Simulation summary

formula; space group; case; method; remark; calculated band gap Eg [eV]; lab value
hafnium palladium silicide HfPdSi; Pnma; (010) surface plane, 9.7 Å thick film; HSE03; doubtful: the step to a band edge, which was taken from another method's bands, may not hold here; 0.0; -
NbGe2; P6222; (0001) surface, 9.1 Å film; PBE; -; 0.0; bulk NbGe2 (P6222): band gap 0 eV (a metal, no gap)
ordered Ga₀.₂₅Al₀.₇₅As₀.₂₅Sb₀.₇₅; R3m; (11-20) surface plane, 4.3 Å thick film; LDA; -; 1.5; -
RbAuO; I4/mmm; (110) surface, 7.0 Å film; HSE06@PBE; -; 2.9; -
ordered Sr₀.₇₅Ca₀.₂₅Se; Pm-3m; -; HSE06@PBE; -; 3.1; -
CdHg2ZnS4; Cm; (010) surface, 4.1 Å film; HSE06@PBE; -; 2.6; -
GaS; R-3m; sheet, 3 layers; HSE06@PBE; -; 2.7; GaS (3-layer polytype, R-3m): band gap 2.55 eV (film, room-temperature photoluminescence)
ZnO; F-43m; (110) surface, 4.9 Å film; PBE+D3(BJ)+U; -; 1.9; bulk ZnO (zinc blende, F-43m): band gap 3.27 eV
1T-PtS₂; P-3m1; free-standing 2D crystal, 1-layer slab; HSE06@PBE; -; 2.7; PtS2 (1T layered, P-3m1): band gap 1.03 eV (few layers, film, 3.8 nm, 77 K, STS)
NiAs-type LaI; -; (11-20) surface plane, 9.9 Å thick film; PBEsol; -; 0.0; -
L21 Ni₂MnIn; -; (110) surface plane, 4.3 Å thick film; LDA; -; 0.0; -
Ta2TiC3; P-3m1; (10-10) surface, 8.1 Å film; PBEsol; -; 0.0; -
ordered Zr₀.₅Ti₀.₅S; P4mm; (110) surface plane, 9.8 Å thick film; RPBE; -; 0.0; -
In10AlGaN12; I-42m; -; LDA; -; 0.0; -
zinc antimonide ZnSb₂; Pa-3; (001) surface plane, 9.8 Å thick film; optB88-vdW; -; 0.0; -
BiSbS₃; R3m; -; HSE06; -; 0.8; -